When a Ca dopant on a Ga site in Sc3Ga5O12 (scandium gallium oxide) (space group No. 230) is calculated with r2SCAN, against HSE06's band edges, the acceptor ionization energy is 1.14 eV and the trap depth of the deepest defect level, relative to the nearest band edge is 1.14 eV.
We ran r2SCAN meta-GGA on Ba2Y2O5 (barium yttrium oxide) (space group No. 55) and found that its conduction-band density of states effective mass is 0.95 m0, its density of states effective mass of holes mdh is 10.03 m0, its minimum CB to CB+1 separation ΔE_min around the CBM is 0.36 eV, its minimum directional electron effective mass is 0.78 m0, its effective electron mass mn* in the direction of largest mass is 1.47 m0 and its energy separation between the CBM and the opposite-spin conduction band edge is 0.00 eV.
We ran r2SCAN+rVV10 on Hg3In2Se3S3 (space group R3) and found that its average volume per atom is 27.8 Å^3/atom.
When the (111) surface plane of ZrMoO4 (zirconium molybdenum oxide) (space group No. 141) is calculated with r2SCAN meta-GGA, the E_surf is 1.25 J m-2.
We ran r2SCAN+U on Sr2VO4 (strontium vanadium oxide) (space group No. 2) and found that its maximum local magnetic moment is 0.76 μ_B, its net magnetization is 0.00 T and its energy of the lowest non-ferromagnetic order relative to the ferromagnetic state is -11.3 meV per magnetic atom.
When BaZn2O3 (barium zinc oxide) (space group No. 71) is calculated with r2SCAN+U, scaled to measurement, the Eem(Mn²⁺) from r²SCAN+U is 1.66 eV.
We ran DFT (PBEsol) on BaLa2Ru (space group Pmmn) and found that its magnetization M is 0.00 Bohr magnetons per atom.
We ran r2SCAN meta-GGA on the (401) surface of Fe5Ni3 (space group Cmmm) and found that its vacuum work function is 4.89 eV.
We ran rev-vdW-DF2 on TlAsO3 (space group No. 148) and found that its ΔEf is -1.21 eV per atom.
When AlTeI (space group Pnnm) is calculated with r2SCAN+rVV10, the ΔEf is -0.64 eV per atom.
Experimentally, MnSiO3 (clinopyroxene P21/c) has a bulk modulus of 102 GPa. We ran r2SCAN+U on rhodonite (MnSiO3) and found that its B0 is 102 GPa.
When the (110) surface plane of MgTe (magnesium telluride) (space group No. 216) is calculated with r2SCAN meta-GGA, the semilocal EA is 3.02 eV and the ionisation potential from a semi-local functional is 6.12 eV.
We ran r2SCAN meta-GGA on Ti3GaC2 (space group P63/mmc) and found that its modulus of rigidity (G) is 137 GPa and its elastic modulus (E) is 325 GPa.
Measurements on Zn2SiO4 (willemite, R-3) find a band gap of 5.4 eV. When Zn2SiO4-III (space group No. 62) is calculated with HSE06 hybrid DFT, the calculated Eg is 4.71 eV.
When Ni2InGe (nickel indium germanide) (space group No. 57) is calculated with r2SCAN meta-GGA, the average volume per atom is 15.1 Å^3/atom.
When an O interstitial in TiSn4O10 (titanium tin oxide) (space group No. 2) is calculated with r2SCAN, against HSE06's band edges, the donor ionization energy is 2.83 eV, the acceptor ionization energy is 2.86 eV and the trap depth of the deepest defect level, relative to the nearest band edge is 0.87 eV.
When chalcopyrite BeSnAs2 is calculated with py-sc-fermi, on r2SCAN's energies with HSE06's band edges, the EF − EV at 700 K is 0.30 eV and the log10 valence-band hole density (cm⁻³, T = 700 K) is 17.6.
When the (110) surface plane of Mn2Ga5 intermetallic (space group No. 127) is calculated with r2SCAN meta-GGA, the vacuum work function is 4.41 eV.
When Ca3Fe12CrTi16O48 (space group No. 1) is calculated with r2SCAN+U, the crystallographic density Dx is 4.71 g/cm^3 and the E_hull (compound itself excluded from the hull) is 58 meV/atom.
We ran r2SCAN+U on the (11-2) surface plane of NdVO3 (neodymium vanadium oxide) (space group No. 11) and found that its E_surf is 1.40 J m-2.
When fcc Fe23B6 is calculated with r2SCAN meta-GGA, the magnetization M is 1.97 Bohr magnetons per atom.
We ran r2SCAN meta-GGA on MgPdAl intermetallic (space group No. 62) and found that its magnetization M is 0.00 Bohr magnetons per atom.
We ran r2SCANh on La12Bi3SbO28 (space group No. 12) and found that its average volume per atom is 15.7 Å^3/atom.
When BaY2PtO5 (barium yttrium platinum oxide) (space group No. 127) is calculated with r2SCAN meta-GGA, the ΔEf is -2.96 eV per atom.
When Sn9(SCN)7NSF8 (space group No. 8) (no spin) is calculated with HSE06+D3, the average volume per atom is 19.8 Å^3/atom.
In experiments on CaTiO3 (Pnma), the volume is 11.17 Å³/atom (diffraction). When CaTiO3 (calcium titanium oxide) (space group No. 38) is calculated with HSE06 hybrid DFT, the average volume per atom is 11.3 Å^3/atom.
As measured, InAs (F-43m) has a work function of 4.55 eV (300 K, photoelectric emission). When the (100) surface of rock-salt InAs (space group Fm-3m) is calculated with r2SCAN meta-GGA, the vacuum work function is 4.70 eV.
When TiMn15Ni16 intermetallic (space group No. 225) is calculated with r2SCAN meta-GGA, the B0 is 154 GPa.
We ran r2SCAN meta-GGA on the (151) surface of ZrSi2 (space group Cmcm) and found that its E_surf is 1.66 J m-2.
When IrCu2 (space group P-3m1) is calculated with r2SCAN meta-GGA, the average volume per atom is 12.6 Å^3/atom.
When CaLuIr4 intermetallic (space group No. 216) is calculated with r2SCAN meta-GGA, the modulus of rigidity (G) is 80 GPa and the elastic modulus (E) is 213 GPa.
When BaNpO4 (space group Pbcm) is calculated with r2SCAN meta-GGA, the modulus of rigidity (G) is 42 GPa and the elastic modulus (E) is 112 GPa.